{"compound": "Ca2GeO4", "space_group": "Fddd, No. 70", "experiment": "Ca2GeO4 (Pnma): volume 14.46 Å³/atom (295 K, diffraction)", "method": "DFT-r2SCAN", "mean atomic volume [Å^3/atom]": 13.9}